Calculations on HfN(100)/Au(100), coincidence cell 3 with r²SCAN+rVV10 yield an ideal work of separation (W_sep) of 3.08 J/m2, a minimum distance across the interface d_min of 2.74 Å and a ΔΦ (HfN relative to Au) of -2.57 eV.
Calculations on a film of Ag(110) on AgAlO2(10-10) with r²SCAN+rVV10 with HSE06 band edges (remark: this method failed a lab check: a barrier's change between two metals on one substrate) yield an n-SBH of 0.886 eV and a p-SBH of 1.99 eV.
With r²SCAN+rVV10 with HSE06 band edges, we obtain for a film of FeNi3(100) on Ca4Bi2O(001) (remark: this method failed a lab check: a barrier's change between two metals on one substrate) an n-SBH of 0.162 eV and a p-SBH of 0.761 eV.
Calculations on 1L-MoSSe/1L-ZrSe2 with r²SCAN+rVV10 yield an interlayer binding energy of 15.8 meV Å⁻², a van der Waals gap of 3.45 Å and an interface dipole of -0.0918 eV.
With r²SCAN+rVV10 with HSE06 band edges, we obtain for Ba4Ta2O9(10-10) grown on monoclinic Al2O3(100) a valence band offset ΔE_v (positive if lower in Al2O3) of 1.10 eV and a conduction band offset ΔE_c (positive if lower in Al2O3) of 0.0606 eV.
Calculations on TiIr3(100)/Au(100) with r²SCAN+rVV10 yield an ideal work of separation (W_sep) of 4.09 J/m2, a minimum distance across the interface d_min of 2.67 Å and a ΔΦ (TiIr3 relative to Au) of -0.0674 eV.
Calculations on CdZnTe2(100) [zincblende (110)]/GeSe(001) with r²SCAN+rVV10 yield an ideal work of separation (W_sep) of 0.269 J/m2, a minimum distance across the interface d_min of 2.66 Å and an interface dipole of 0.0477 eV.
Calculations on Pnma Co2Si(001) on P42/mcm AgTaF6(110) with r²SCAN+rVV10 (remark: this method failed a lab check: work of separation) yield an ideal work of separation (W_sep) of 1.00 J/m2.
Calculations on m-zirconium oxide with DFT-HSE06 yield a theoretical E_g of 5.21 eV. As measured, it has a band gap of 5.5 eV.
Calculations on InGaN2(010) [wurtzite (10-10)] grown on BaCu2O2(100) with r²SCAN+rVV10 with HSE06 band edges yield a valence band offset ΔE_v (positive if lower in BaCu2O2) of -0.458 eV and a conduction band offset ΔE_c (positive if lower in BaCu2O2) of -1.45 eV.
Calculations on a film of Ta(110) on CaZrO3(001) with r²SCAN+rVV10 with HSE06 band edges (remark: this method failed a lab check: a barrier's change between two metals on one substrate) yield an n-SBH of 1.54 eV and a p-SBH of 4.10 eV.
Calculations on Pnma MoO3(100) on Fd-3m Si(100), fit 3 with r²SCAN+rVV10 yield a minimum distance across the interface d_min of 1.59 Å and an interface dipole of 2.10 eV.
Calculations on NiAs on AlSb(001) with r²SCAN with HSE06 band edges (remark: this method failed a lab check: a barrier's change between two contacts on one III–V crystal; this method failed a lab check: a barrier's change between two nitrides or other such compounds on Si or Ge) yield an n-SBH of 0.996 eV and a p-SBH of 0.576 eV.
Calculations on 1L-phosphorene/1L-GaS with HSE06 with r²SCAN's spin-orbit shift yield a theoretical E_g(GaS) of 3.30 eV and a theoretical E_g(phosphorene) of 1.55 eV.
With r²SCAN+rVV10 with HSE06 band edges, we obtain for Rb2Se(110) grown on CuGaSe2(110) a valence band offset ΔE_v (positive if lower in CuGaSe2) of -0.690 eV and a conduction band offset ΔE_c (positive if lower in CuGaSe2) of 0.577 eV.
Calculations on SiC(110) (F-43m) grown on ZnGeP2(110) with r²SCAN+rVV10 with HSE06 band edges yield a valence band offset ΔE_v (positive if lower in ZnGeP2) of -1.04 eV and a conduction band offset ΔE_c (positive if lower in ZnGeP2) of -0.679 eV.